Calculated properties

Neutral antisite S on the Mo sublattice in MoTiS₃Se (P3m1, No. 156) (calculated in a cell of 24 atoms) was studied in r2SCAN+D3(BJ) (remark: doubtful), where its density of states within about 0.4 eV of the Fermi level equals 0.439 states/eV per atom.
Within PBEsol, GaRu₃(0001) (P6₃/mmc, No. 194) (thickness t = 6.5 Å) is found to have a surface energy of 1.90 J/m².
In the lab, CsO3Cl (R3m) shows a volume of 19.67 Å³/atom (298 K, diffraction). CsO3Cl (R3m) was studied in PBE, where its volume equals 21.6 Å³ per atom.
In replacing Al in ordered Al₀.₅Ga₁.₅O₃ (R3, No. 146) (1/4 substitution) was studied in PET-OMat-S+D3(BJ) (machine-learned potential), where its substitution energy equals 4.28 eV.
Pd₂CoIrAs₂ (Pmn2₁, No. 31) was studied in PBE, where its density of states within about 0.4 eV of the Fermi level equals 0.429 states/eV per atom, its shear modulus (Hill average) equals 45.48 GPa and its Young's modulus (Hill average) equals 125.3 GPa.
Al₃Ga₄As₇ (P1, No. 1) was studied in LDA, where its lattice constant a equals 3.988 Å, its lattice constant b equals 6.900 Å and its lattice constant c equals 11.94 Å.
Within PBEsol, Co₂Fe(0001) (P-3m1, No. 164) (thickness t = 18.5 Å) is found to have a density of states within about 0.2 eV of the Fermi level of 1.191 states/eV per atom, a spin polarisation near the Fermi level of -71.69 % and a largest spin moment on one atom of 2.533 μB.
Sb₂ScFeO₆ (R3m, No. 160) was studied in LDA (remark: not the ground state; doubtful), where its mean electron mass equals 2.56 electron masses.
AlTiO₃ (R3c, No. 161) was studied in MACE-MPA-0 (machine-learned potential), where its bulk modulus equals 197 GPa.
The (111) surface of Mn3Ge (Pm-3m) (4.1 Å film) was studied in WC, where its net moment equals 0.69 μB per atom.
ordered Zn₀.₅Cd₀.₅Se (P-4m2, No. 115) was studied in PBEsol, where its highest zone-centre vibration of the computed cell equals 204.0 cm⁻¹ and its energy of mixing from CdSe and ZnSe in the F-43m structure equals 12.40 meV/atom.
SnSrP(100) (P4/nmm, No. 129) (thickness t = 6.5 Å) was studied in PBEsol, where its density of states within about 0.2 eV of the Fermi level equals 0.249 states/eV per atom.